Crystal & Symmetry & Case & Theory & Remark & Calculated band gap [eV] & measured \\
\hline
beta-Si3N4 & P63/m & (0001) surface, 4.4 Å film & HSE06@PBE & - & 2.61 & bulk Si3N4 (amorphous): band gap = 5.0 eV (stoichiometric) \\
Nb2SiN & P4/mmm & - & r2SCAN & - & 0.00 & - \\
ordered In0.5Ga0.5P0.5As0.5 & P3m1 & - & r2SCAN+D3(BJ) & - & 0.53 & - \\
Ba3Al2Si2 & - & slab cut parallel to the (010) plane, roughly 10 Å in thickness, outermost Ba sites occupied by Ca & PBE & - & 0.00 & - \\
ordered Cd0.25Hg0.75Te & P-43m & - & PBE0 & doubtful: the run may have ended in a false, metastable or unconverged electronic or spin state & 0.00 & - \\
ordered Na0.5Li1.5CO3 & C2/m & - & PBE & - & 4.00 & - \\
WSSe & R3m & 2D form, 3 ML & HSE06 & - & 0.83 & WSSe (R3m): optical gap = 1.77 eV (film, 1 layer, 295 K, micro-photoluminescence peak) \\
NiAgCu2Al2 & P4mm & - & AM05 & - & 0.00 & - \\
Li2AgNbS4 & P-42m & - & PBE & - & 2.11 & - \\
ordered Mg0.75Zn0.25SiN2 & P1 & - & HSE06 & - & 5.01 & - \\
NiIrGe & P4/nmm & (0 0 1) surface plane, 12.2 Å slab & PBE & - & 0.00 & - \\
rucklidgeite (PbBi2Te4) & R-3m & 2D form, number of layers: 1 & rVV10 & - & 0.96 & PbBi2Te4 (R-3m): band gap = 0.23 eV (an indirect gap, at 17 K, by angle-resolved photoemission, on a single crystal) \\